| formula | symmetry | system | expt. | functional | remark | calculated bandgap energy [eV] |
|---|---|---|---|---|---|---|
| Mo3W | No. 71 | - | - | HISS | - | 0.00 |
| Al4Cu3Pt | No. 123 | - | - | HSE | - | 0.00 |
| marcasite-type nickel diantimonide | - | - | - | HSE | - | 0.00 |
| Zr3Pb4O10 | No. 139 | constrained to the Ba4Zr3O10 lattice | - | HSE | - | 3.10 |
| Al4P3N | No. 221 | - | - | TM | - | 0.00 |
| CuAg2SbO4 | No. 1 | constrained to the Ag2CuAsO4 lattice | - | GAM | - | 0.00 |
| PtAgCuAl3 | Pmm2 | - | - | r²SCAN-L | - | 0.00 |
| Be2SSe | P-4m2 | - | - | r²SCAN | - | 2.98 |
| KHBr2 | No. 166 | uniaxial [1-100] strain of -3.6% | - | LDA | - | 4.25 |
| CoSi (cobalt monosilicide) | No. 62 | uniaxial [010] strain of +0.5% | - | HSE | - | 0.00 |
| Pt3S4Se2 | No. 156 | - | - | LDA | - | 0.17 |
| KClF2 | No. 166 | - | - | HISS | doubtful: the cell's symmetry or starting geometry may have kept it from a lower structure | 6.37 |
| CsBrF2 | Pnnm | - | - | evGW0@r²SCAN | - | 8.15 |
| PtNb7 | No. 123 | - | - | GGA-PBEsol | - | 0.00 |
| CdZnSrF6 | No. 149 | - | - | MN15 | - | 8.24 |
| MgCN2 (magnesium cyanamide) | No. 166 | - | - | GW (G0W0 from r²SCAN) | - | 6.44 |
| GaAgMn | No. 194 | constrained to the MnCuGa lattice | - | GGA-PBEsol | - | 0.00 |
| Sn4SSeTe2 | No. 166 | constrained to the Pb4SSeTe2 lattice | - | B3LYP+SOC | - | 0.77 |
| Al5P2AsSb2 | No. 119 | - | - | LDA | - | 0.69 |
| Hf4Ti | No. 166 | constrained to the TiTa4 lattice | - | HSE | - | 0.00 |
| Cs2ZrCl6 (cesium zirconium chloride) | No. 164 | - | Cs2ZrCl6 (Fm-3m): optical gap 4.77 eV (nanostructure, UV-visible absorption onset) | HSE | - | 5.05 |
| Al3In3Sb2As4 | No. 156 | at p = 3 GPa | - | revM11 | - | 5.23 |
| Al2GaPAs2 | No. 156 | +2.4% equibiaxial strain in (0001) | - | HSE | - | 1.89 |
| TaLi3Se4 | No. 215 | constrained to the Li3VSe4 lattice | - | HSE | - | 3.53 |